Simulation summary

filled skutterudite Ru4LaP12
functional: SCAN
C33: 322 GPa
C44: 116 GPa
C66: 116 GPa

zincblende gallium(III) antimonide in F-43m, #216
functional: vdW-DF2
G (polycrystalline average): 22.8 GPa
aggregate Young's modulus: 55.3 GPa
Poisson coefficient ν in the isotropic approximation: 0.216
C11: 54.1 GPa
C12: 21.7 GPa
C13: 21.7 GPa
experiment: shear modulus = 34.2 GPa (isotropic average of measured elastic constants), Young's modulus = 88 GPa (zincblende, isotropic polycrystal average), Poisson's ratio = 0.248 (isotropic average of measured elastic constants), C11 = 88.5 GPa (single crystal, 298 K, adiabatic), C12 = 40.4 GPa (single crystal, 298 K, adiabatic)

YGG (Y3Ga5O12) in Ia-3d, #230
functional: PBEsol, Reuss's bound at 300 K, on the crystal relaxed again in that
bulk modulus K: 162 GPa
experiment: bulk modulus = 175 GPa (garnet, single crystal, from measured elastic constants, Brillouin scattering)

magnesium chromite (MgCr2O4) in Cmcm, #63
functional: r²SCAN0
bulk modulus K: 218 GPa
experiment: bulk modulus = 185.4 GPa (with its pressure derivative fixed at 4, by x-ray diffraction under pressure)

CoSc2 in I4/mcm, #140
functional: vdW-DF3-opt2
net spin moment: 0.00 μB/atom

orthorhombic calcium metastannate
functional: rVV10
bulk modulus K: 144 GPa
experiment: bulk modulus = 163 GPa (GdFeO3-type perovskite, isothermal, from high-pressure compression)

chalcopyrite zinc germanium diphosphide in I-42d, #122, on the r2SCAN structure
functional: G0W0 from r²SCAN
calculated smallest direct band-gap energy Eg,dir: 2.10 eV
experiment: smallest direct gap = 2.37 eV (chalcopyrite, 298 K)

O3-lithium cobalt dioxide
functional: LAK
calculated smallest direct band-gap energy Eg,dir: 2.37 eV

pyrite ferrous disulfide
functional: HSE06
remark: of the electrons alone, at long wavelengths
optical refractive index: 3.10
optical anisotropy Δn: 0.000
experiment: refractive index = 2.6 (at 550 nm)

fluorite-type barium difluoride
functional: rVV10
C33: 93.1 GPa
C44: 25.1 GPa
C66: 25.1 GPa
experiment: C44 = 25.7 GPa (at 298 K, by ultrasonic pulse superposition, on a single crystal)

Pd2ZrSn in Fm-3m
functional: r²SCANh
ΔHf: -0.82 eV atom⁻¹

YLF (lithium yttrium tetrafluoride)
functional: B3LYP
remark: the highest polar mode's
transverse optical phonon frequency at the Γ point: 419 cm-1

manganese tungsten oxide (MnWO4) in P2/c, #13
functional: AM05
bulk modulus K: 128 GPa
experiment: bulk modulus = 131 GPa (single crystal, high-pressure single-crystal diffraction of Macavei and Schulz)

cubic Laves phase Zn2Hf
functional: r²SCAN+rVV10
ΔHf: -0.30 eV atom⁻¹

praseodymium hexaboride (PrB6) in Pm-3m, #221
functional: optB86b-vdW
atomic volume: 10.1 Å3/atom
experiment: volume = 10.00 Å³/atom (diffraction)

calcium dicarbide (CaC2) in I4/mmm, #139
functional: HSE06+D3
ΔHf: -0.04 eV atom⁻¹
experiment: formation enthalpy = -62.7 kJ/mol, or -0.217 eV/atom (298 K)

BiCu3O8Se2Cl francisite
functional: LDA
calculated smallest direct band-gap energy Eg,dir: 0.44 eV

Ba3Cr2O8 in R-3m
functional: HSE06+D3
calculated smallest direct band-gap energy Eg,dir: 2.17 eV

CdDyCsSe3 in Cmcm, #63
functional: vdW-DF3-opt2
atomic volume: 30.7 Å3/atom
experiment: volume = 31.00 Å³/atom (153 K, diffraction)

potassium iodide (KI) in Fm-3m, #225
functional: revPBE+D3
C33: 32.7 GPa
C44: 2.9 GPa
C66: 2.9 GPa
experiment: C44 = 3.7 GPa (295 K)

monazite-type lanthanum orthovanadate
functional: PBE+D3
a: 6.716 Å
b-axis length: 7.285 Å
c: 8.392 Å
unit-cell angle β: 125.73 degrees
experiment: b = 7.281, c = 6.722 Å (monoclinic (monazite type), powder, P21/n setting, XRD reference data, on the paper's own axes)

cubic cobalt diselenide
functional: r²SCANh
net spin moment: 0.33 μB/atom

CuCaP2O7 in P2_1/c, #14
functional: revPBE+D3
ΔHf: -2.11 eV atom⁻¹

SeCl4 in C2/c
functional: BEEF-vdW, with its ensemble's spread
ΔHf: -0.47 eV atom⁻¹
experiment: formation enthalpy = -188.3 kJ/mol (298 K)

A15 V3Ir in Pm-3n
functional: r²SCAN-L
a: 4.773 Å
experiment: a = 4.788 Å (experimental value quoted from ICSD 104591)

diphosphorus pentaselenide (P2Se5) in P2_1/c, #14
functional: LAK
a: 7.110 Å
b-axis length: 21.283 Å
c: 6.111 Å
unit-cell angle β: 114.42 degrees

C14 ZrAl2 in P63/mmc, on the r2SCAN structure
functional: RPA
cohesive energy per atom: 4.70 eV atom⁻¹

WTe2 in Pmn21
functional: r²SCANh
local spin moment on W: 0.00 Bohr magnetons

manganese thiophosphate (MnPS3) in C2/m, #12
functional: r²SCANh
a: 6.075 Å
b-axis length: 10.525 Å
c: 7.043 Å
unit-cell angle β: 106.45 degrees
experiment: a = 6.077, b = 10.524, c = 6.796 Å (on the paper's own axes)

CsSbSe2 in P21/c
functional: HSE06
a: 8.033 Å
b-axis length: 10.306 Å
c: 7.414 Å
unit-cell angle β: 101.65 degrees

franklinite (zinc iron oxide)
functional: PBE+D3
calculated energy band gap: 0.32 eV
experiment: optical gap = 1.9 eV (spinel, indirect)

AlTi2N MAX phase
functional: AM05
longitudinal sound speed: 8.71 km/s
transverse sound velocity: 5.35 km/s
Debye temperature (ΘD): 750 K
experiment: longitudinal speed of sound = 8.553 km/s (polycrystal, resonant ultrasound spectroscopy), transverse speed of sound = 5.1 km/s (polycrystal, ultrasonic pulse echo), Debye temperature = 740 K (211 MAX phase, from elastic constants)